First-principles data

alpha-rubidium azide by PET-MAD-S 1.6 (machine-learned potential) -> formation energy -0.23 eV per atom [observed: formation enthalpy = -3.766 kJ/mol (298.15 K, National Bureau of Standards evaluation of thermochemical measurements)]
orthorhombic Cu₃Al₅ (space group Fmm2) by HSE06 (remark: doubtful: it includes the strain energy of another functional's geometry) -> formation energy -0.08 eV per atom
orthorhombic Be₂Zn₂STe₃ (space group Pmm2) by MS-PBEl -> formation energy -0.48 eV per atom
In3GaN2As2 (space group Cmm2) by N12 -> formation energy 0.16 eV per atom
trigonal NaRbZnS₂ (space group P3m1) by r²SCAN -> formation energy -1.03 eV per atom
trigonal Ti₃Mo₂Zr₃C₈ (space group P3m1) by LDA (remark: doubtful: it includes the strain energy of another functional's geometry) -> formation energy 0.02 eV per atom
HfZr3C (space group Pm-3m) by LDA (remark: doubtful: it includes the strain energy of another functional's geometry) -> formation energy -0.23 eV per atom
Ti3CO8 (space group P1) by PBEsol -> formation energy -2.49 eV per atom
tetragonal Mg₂Y₆GaSi₃ (space group I4mm) by r²SCAN+D3(BJ)-ATM -> formation energy -0.44 eV per atom
ZrSeS (space group Cm) by SCAN+rVV10 -> formation energy -1.68 eV per atom
monoclinic Sn₄S₂SeTe (space group Cm) by PBEsol -> formation energy -0.40 eV per atom
Hf2Sn (space group I4/mmm) by RPA@PBEsol (remark: doubtful: it includes the strain energy of another functional's geometry) -> formation energy -0.35 eV per atom
orthorhombic SrSn₄Se₂S₃ (space group Immm) by PBEsol -> formation energy -0.77 eV per atom
tetragonal MoPt₃ (space group P4/mmm) by r²SCAN -> formation energy -0.28 eV per atom
Pt2ZnCu5 (space group I4/mmm) by r²SCAN+SOC -> formation energy -0.24 eV per atom
tetragonal Cs₂MgPbS₄ (space group I4̄2m) by r²SCAN -> formation energy -1.09 eV per atom
orthorhombic ScYN₂ (space group Pmmn) by rev-vdW-DF2 (remark: doubtful: it includes the strain energy of another functional's geometry) -> formation energy -2.05 eV per atom
CdSc3N (space group Pm-3m) by MS1 -> formation energy -1.07 eV per atom
Cd2Zn3SeTe4 (space group R3m) by r²SCAN -> formation energy -0.59 eV per atom
cubic Ti₂MnRu (space group Fm3̄m) by revTPSS -> formation energy -0.51 eV per atom
trigonal Mg₆Ir₂Rh (space group P3̄m1) by PET-OMAD-S (machine-learned potential) -> formation energy -0.28 eV per atom
orthorhombic Mo₂PtPd₃ (space group Pmm2) by PET-OMAD-S (machine-learned potential) -> formation energy -0.22 eV per atom
rhombohedral BaHfSb₂ (space group R3̄m) by OFR2 -> formation energy -0.85 eV per atom
monoclinic Li₂TeSeO₆F₂ (space group Cm) by HSE06+D3(BJ) -> formation energy -1.32 eV per atom
TiNbC (space group I41md) by r²SCAN -> formation energy -0.66 eV per atom
tetragonal Sc₃MoRu₄ (space group P4/mmm) by LAK -> formation energy -0.49 eV per atom
tetragonal MgZn₄Te₅ (space group I4̄) by r²SCAN -> formation energy -0.65 eV per atom
monoclinic SnPb₃Ge₂Si₂ (space group C2) by HSE06 (remark: doubtful: it includes the strain energy of another functional's geometry) -> formation energy 0.26 eV per atom
monoclinic VRh (space group P2/m) by LDA (remark: doubtful: it includes the strain energy of another functional's geometry) -> formation energy -0.38 eV per atom
SrCaO2 (space group I41/amd) by SevenNet-l3i5 (machine-learned potential) -> formation energy -2.81 eV per atom
orthorhombic TaNb₂N₃ (space group Amm2) by r²SCAN -> formation energy -1.34 eV per atom
orthorhombic CdZn₃SeTe₃ (space group Amm2) by r²SCAN -> formation energy -0.62 eV per atom